Computed values

When ordered Ta0.5Nb2.5C2 (C2/m, monoclinic) is calculated with r²SCAN, the shear modulus is 140 GPa and the Young's modulus is 353 GPa. We ran r²SCAN on Dy2PdCu (P21/m, monoclinic) and found that its volume is 21.6 Å³/atom. We ran r²SCAN on a Sr2Si5N8(100) slab (Pmn21, orthorhombic) and found that its surface energy is 1.98 J/m2. When titanium(III) oxyfluoride (TiOF) (P4/mmm, tetragonal) is calculated with r²SCAN+rVV10 (remark: the magnetic order is undecided), the largest atomic moment is 0.20 μB, the magnetisation is 0.00 T, the size of the spin polarisation at Fermi level is 0.00 % and the lead of parallel spins over the best other order is -1 meV per magnetic atom. When Sr2ScTaO6 (P21/c) is calculated with Boltzmann equation in r²SCAN, the share of the lattice thermal conductivity that is tunnelling between modes at 300 K by the Boltzmann equation in r2SCAN is 17.00 %, the ratio of the best direction's lattice thermal conductivity to the worst's at 300 K by the Boltzmann equation in r2SCAN is 1.09, the lattice thermal conductivity in its worst direction at 300 K by the Boltzmann equation in r2SCAN is 3.24 W/(m K), the mean width of the phonons, as a share of their frequency, at 300 K by the Boltzmann equation in r2SCAN is 2.90 % and the mean lattice thermal conductivity in r2SCAN at 300 K is 3.37 W/(m K). When NbMoAl6 (P4/mmm, tetragonal) is calculated with r²SCAN, the bulk modulus is 142 GPa. When a TbAlSi2(10-13) slab (P-3m1, trigonal) is calculated with r²SCAN, the surface energy is 0.90 J/m2. When MnFeGa (Pnma) (j: 0.3, double counting: fixed, bands: r2scan, kelvin: 600, wavelength: 5000) is calculated with r²SCAN+DMFT at 600 K with J = 0.3 eV and a fixed double counting, the paramagnet's gap in DMFT's optics is 0.0 eV, the reflectance at 5000 nm by DMFT is 85 %, the absorption coefficient at 5000 nm by DMFT is 30.0 per μm, the weight of the conductivity under 0.5 eV by DMFT, as a share of the bands' is 90 %, the solar absorptance of a metal's flat surface by DMFT is 40.5 % and the daylight transmittance of a metal's 10 nm film by DMFT is 27 %. We ran AMSET without the carriers' screening of phonons (r²SCAN's bands fitted to HSE06's, with spin-orbit coupling) on Sr2SiS4 (P21/m, monoclinic) and found that its share of polar phonons in the pure crystal's scattering of holes at 600 K is 98 %, its ratio of the best axis's peak power factor with holes at 600 K by AMSET to the worst axis's at that doping is 30.6, its peak power factor with holes at 600 K by AMSET along the best axis is 6.4 μW/(cm K²), its conductivity with 10¹⁹ holes per cm³ at 600 K by AMSET is 2 S/cm and its mobility with 10¹⁹ holes per cm³ at 600 K by AMSET is 1 cm²/(V s). When Hg2SnSiP4 (I-4, tetragonal) is calculated with Boltzmann equation in the hybrid HSE06, the share of the lattice thermal conductivity that is tunnelling between modes at 300 K by the Boltzmann equation in HSE06 is 1.91 %, the ratio of the lattice thermal conductivity in HSE06 at 300 K in the best direction to that in the worst is 1.08, the lattice thermal conductivity in HSE06 at 300 K in the worst direction is 2.52 W/(m K), the mean width of the phonons, as a share of their frequency, in HSE06 at 300 K is 1.1 % and the mean lattice thermal conductivity at 300 K by the Boltzmann equation in HSE06 is 2.66 W/(m K). We ran r²SCAN on an Os2Ge3(110) slab (Pbcn, orthorhombic) (remark: may be polar) and found that its surface energy is 1.72 J/m2. When Sr3Sc2Ge3O12 (Ia-3d) is calculated with r²SCAN with independent particles and HSE06's gap, where absorption reaches 1 per μm, the photon energy at which absorption reaches 1 per μm is 5.44 eV. When a Ca2PtAg(10-1) slab (P21/m, monoclinic) is calculated with r²SCAN, the work function is 3.35 eV. When La3MoO7 (Pmn21, orthorhombic) is calculated with r²SCAN+U, the volume is 14.9 Å³/atom. We ran optB86b-vdW on BaZnSi (P63/mmc, hexagonal) and found that its volume is 26.4 Å³/atom. When BaZnSi (P63/mmc) is measured, the volume is 26.90 Å³/atom (diffraction). When La10Bi8O27 (P1) is calculated with DD-r²SCANH with spin-orbit coupling, the theoretical band gap is 2.78 eV. We ran r²SCAN on a ReNi2(013) slab (Immm, orthorhombic) (non-spin-polarized) and found that its work function is 5.44 eV. We ran DD-r²SCANH with spin-orbit coupling on ordered MgTe0.8S0.2 (I-4m2, tetragonal) and found that its theoretical band gap is 3.57 eV. We ran HSE06 on rutile tin(IV) oxide (P42/mnm, tetragonal) (temperature: 300) and found that its lattice thermal conductivity in its best direction at 300 K by the Boltzmann equation in HSE06 is 61.21 W/(m K), its mean lattice thermal conductivity with one isotope of each element at 300 K by the Boltzmann equation in HSE06 is 49.51 W/(m K), its share of the heat-carrying phonons' scattering that is by four-phonon collisions at 300 K by the Boltzmann equation in HSE06 is 3.3 %, its free path beyond which half of the heat is carried at 300 K by the Boltzmann equation in HSE06 is 83.6 nm, its lattice thermal conductivity along a at 300 K by the Boltzmann equation in HSE06 is 39.73 W/(m K) and its lattice thermal conductivity along b at 300 K by the Boltzmann equation in HSE06 is 39.73 W/(m K). Experimentally, it has a thermal conductivity of 55 W/(m K) (rutile, in the basal plane). When Y4Al4O11 (P1, triclinic) is calculated with AMSET without the carriers' screening of phonons (r²SCAN's bands fitted to HSE06's, with spin-orbit coupling), the mobility of electrons at 900 K by AMSET is 1 cm²/(V s), the peak power factor with electrons at 900 K by AMSET is 1.5 μW/(cm K²), the Seebeck coefficient with 10¹⁹ electrons per cm³ at 900 K by AMSET is -513 μV/K, the peak figure of merit with electrons at 900 K for an assumed lattice is 0.13, the mobility of electrons at 900 K by AMSET along the second-best axis is 1 cm²/(V s) and the rate at which polar phonons scatter electrons in the pure crystal at 900 K is 823.7 per ps. When a hollandite-type KAlTi3O8(100) slab (Cm, monoclinic) is calculated with r²SCAN, the surface energy is 0.63 J/m2. When LaYPd4 (Cmcm) is calculated with r²SCAN, the phonon-limited resistivity at 300 K along the best direction in r2SCAN, with any correction for spin-orbit coupling is 15.84 μΩ cm. When YSc2Pd3 (P4/mmm, tetragonal) is calculated with r²SCAN, the net moment is 0.00 μB/atom. When a ScNb4C4(201) slab (C2/m, monoclinic) is calculated with r²SCAN, the work function is 3.46 eV. When SbSe2 (Cmc21, orthorhombic) is calculated with G0W0 with spin-orbit coupling, the theoretical band gap is 0.85 eV. When Fe5Ni4 (I4/mmm, tetragonal) is calculated with r²SCAN, the density is 8.37 g/cm³, the energy above competing phases is 43 meV/atom, the cohesive energy is 4.71 eV/atom and the states at Fermi level is 0.43 per eV per atom. When CuIn5Se4S4 (P-42m, tetragonal) (temperature: 300) is calculated with Boltzmann equation in PBEsol, the mean lattice thermal conductivity at 300 K by the Boltzmann equation in PBEsol is 3.37 W/(m K), the lattice thermal conductivity in its worst direction at 300 K by the Boltzmann equation in PBEsol is 2.88 W/(m K), the ratio of the best direction's lattice thermal conductivity to the worst's at 300 K by the Boltzmann equation in PBEsol is 1.26, the mean width of the phonons, as a share of their frequency, at 300 K by the Boltzmann equation in PBEsol is 1.53 % and the share of the lattice thermal conductivity that is tunnelling between modes at 300 K by the Boltzmann equation in PBEsol is 3.38 %. When SrTiSi2O7 (Cmcm, orthorhombic) is calculated with HSE06, the theoretical least direct gap is 5.82 eV. When WCo2B4 (Immm, orthorhombic) is calculated with r²SCAN, the density is 10.07 g/cm³, the energy above competing phases is 37 meV/atom, the cohesive energy is 6.29 eV/atom and the states at Fermi level is 0.22 per eV per atom. When the (103) surface of ScNi2Si2 (I4/mmm) (no spin) is calculated with r²SCAN, the work function is 4.43 eV. We ran DD-r²SCANH with spin-orbit coupling on HgAl2Te4 (I-4) and found that its excess of the least direct gap over the band gap by DD-r2SCANH is 0.00 eV. When stannous telluride (SnTe) (Cmcm, orthorhombic) is calculated with r²SCAN+rVV10, the net moment is 0.00 μB/atom.